Computed values

compound	space group	method	remark	average volume per atom [Å³/atom]	measured
CdI2-type CoBr2	-	optB86b-vdW	-	23.6	-
GaF3	No. 167	vdW-DF2	-	12.4	volume = 11.77 Å³/atom (293 K, diffraction)
alpha-GeSe	No. 62	revPBE+D3	D3 may have made this false	23.6	volume = 22.57 Å³/atom (diffraction)
hexagonal Ce3Al	-	BLYP	-	28.3	volume = 29.27 Å³/atom (diffraction)
braunite (Mn7SiO12)	-	r2SCAN0	-	10.2	volume = 10.38 Å³/atom (diffraction)
NbAu2	No. 191	AM05	-	16.7	volume = 16.69 Å³/atom (diffraction)
L21 Pd2HfGa	-	r2SCANh	-	16.1	-
GdScS3	No. 62	r2SCAN meta-GGA	-	21.6	volume = 21.24 Å³/atom (diffraction)
C15 HoIr2	-	optB86b-vdW	-	17.7	volume = 17.60 Å³/atom (diffraction)
Sc5Sn3	No. 193	r2SCAN+D4	-	23.2	volume = 22.85 Å³/atom (diffraction)
σ-Ta2Al	P42/mnm	r2SCAN meta-GGA	-	17.0	-
La2ZrS5	No. 62	MS2	-	21.8	volume = 21.71 Å³/atom (100 K, diffraction)